Computed values

Q: What does DFT-PBE give for L21 AlFe$_{2}$Nb ((001) plane strained biaxially by +1.5%) (remark: without LO-TO splitting)?
A: The highest Γ-point phonon frequency is 335 1/cm.

Q: What does DFT-PBE give for brookite TiO2 (space group Pbca) (-4.5% biaxial strain in the (001) plane)?
A: The a is 4.945 Å, the b-axis lattice constant is 8.847 Å, the unit-cell parameter c is 5.758 Å, the theoretical density is 4.211 g/cc, the mean distance to the closest neighbouring atom is 1.862 Å and the shortest Ti–X distance (X in the first shell) is 1.854 Å.
Experimentally, TiO2 (Pbca) has a = 5.138 Å (single crystal, 298 K, single-crystal X-ray diffraction, on the paper's own axes). Experimentally, unstrained TiO2 (brookite, Pbca) has a density of 4130 kg/m³ (calculated from lattice parameters).

Task: estimate the PET-MAD-S 1.6 (machine-learned potential) result for Al$_{2}$InAs$_{3}$ (space group P3m1).
Answer: stiffness matrix element C44 29.94 GPa, Poisson's ratio from the Hill-averaged bulk and shear moduli 0.275, empirical Vickers hardness estimate 5.099 GPa, polycrystalline longitudinal sound velocity 4.966 km/s, polycrystalline transverse sound velocity 2.766 km/s and Θ$_{D}$ (elastic) 315.0 K

Task: estimate the DFT-r2SCAN result for CrZrHfN$_{3}$ (space group I4mm) (lattice fixed to that of HfZrTiN$_{3}$).
Answer: magnetic moment per atom 0.47 μB per atom

Task: estimate the DFT (LDA) result for GeSb$_{2}$S$_{4}$ (space group R3m).
Answer: V/N 21.6 Å³ per atom

Task: estimate the PBE+D3(BJ) result for MoWV$_{2}$S$_{8}$ (space group P$\bar{6}$m2) ((0001) plane strained biaxially by -3%).
Answer: magnetic moment per atom 0.09 μB per atom

Task: estimate the DFT-PBE result for HfSiC$_{2}$ (space group P3m1) (P3m1 atomic arrangement with 38% mixed pairs).
Answer: theoretical density 7.212 g/cc, mean distance to the closest neighbouring atom 1.980 Å, a 3.327 Å and unit-cell parameter c 22.16 Å

Q: What does SevenNet-0 (machine-learned potential) give for Al$_{9}$ZnMnW (space group P$\bar{6}$m2)?
A: The formation energy per atom is -0.13 eV per atom.

Q: What does DFT-r2SCAN give for Ni$_{3}$La (space group R$\bar{3}$m) ((0001) plane strained biaxially by +1%) (remark: doubtful)?
A: The mean density of states in a window of roughly ±0.4 eV centred on E$_{F}$ is 0.776 states/eV per atom.

Q: What does DFT-PBEsol give for HgGeSeTe (space group P4/mmm) (lattice fixed to that of HgSnSeTe)?
A: The mean distance to the closest neighbouring atom is 2.945 Å and the average nearest-neighbor distance at the 6-coordinate Ge site is 2.988 Å.

Task: estimate the DFT-PBEsol result for BaSrNI (space group R3m).
Answer: calculated minimum vertical band gap 1.503 eV

Task: estimate the PBE0@PBE result for Sn$_{2}$Ge$_{2}$SeTe$_{3}$ (space group Pm).
Answer: calculated minimum vertical band gap 1.503 eV

Task: estimate the DFT-PBE result for PbSi$_{9}$ (space group I$\bar{4}$).
Answer: minimum optical phonon frequency ω$_{min}$ at the Γ point (imaginary modes negative) 96.93 1/cm

Task: estimate the DFT-PBE result for LiNi4Au2Cd (space group Pmmm) (remark: doubtful).
Answer: mean density of states in a window of roughly ±0.2 eV centred on E$_{F}$ 0.922 states/eV per atom

Q: What does HSE06@PBE give for zinc-blende GaN (space group F$\bar{4}$3m)?
A: The calculated band-gap energy is 2.74 eV.
As measured, it has a band gap of 3.23 eV (β, 300 K, direct).

Task: estimate the SCAN result for Ti$_{3}$HfN$_{4}$ (space group R$\bar{3}$m) (+2% strain along [0001], no Poisson relaxation).
Answer: mean density of states in a window of roughly ±0.2 eV centred on E$_{F}$ 0.379 states/eV per atom